DFT results

1. Mg2InC in Cmmm, orthorhombic: r2SCAN calculated band gap Eg 0.00 eV
2. Tl6Ba6Hf4IrTa7O36 in R-3m, rhombohedral: HSE06 calculated band gap Eg 2.87 eV
3. ScAl35N36 in P3m1, trigonal: GW (G0W0@r²SCAN) calculated band gap Eg 6.28 eV
4. Ru4B in Pbcm, orthorhombic: r2SCAN calculated band gap Eg 0.00 eV
5. Sr2PtPI in R3m, rhombohedral: HSE06 calculated band gap Eg 0.00 eV
6. Zn3PtO5 in Pmn21, orthorhombic, no spin: r2SCAN calculated band gap Eg 0.61 eV
7. RuO3 in Imma, orthorhombic: r²SCAN+rVV10 calculated band gap Eg 1.05 eV
8. CoMnO2(BO3) in P21/c, monoclinic: r2SCAN calculated band gap Eg 1.23 eV
9. YRuGaSb3 in P4/nmm: r²SCAN+rVV10 calculated band gap Eg 0.00 eV
10. cubic Ca2Si: HSE06 calculated band gap Eg 1.01 eV [experiment: Ca2Si (Pnma): band gap = 0.9 eV (298 K, from conductivity slope or optical absorption edge, not stated which)]
11. Cd4ZnS5 in R3m: GW (G0W0@HSE06) calculated band gap Eg 2.70 eV
12. CsBaSi2NH6F22 in P1, triclinic: GW (G0W0@r²SCAN) calculated band gap Eg 10.73 eV
13. ZnSc2S4 in Pnma, orthorhombic: G0W0 with spin-orbit coupling calculated band gap Eg 3.16 eV [experiment: ZnSc2S4 (Fd-3m): optical gap = 2.1 eV (at 300 K, by optical measurement)]
14. In5Al7O18 in Cm, monoclinic: HSE06 calculated band gap Eg 4.58 eV
15. ZnTiN2 in R-3m, rhombohedral: HSE06 calculated band gap Eg 1.53 eV
16. CaZnSnN2 in R-3m, rhombohedral: r2SCAN calculated band gap Eg 0.00 eV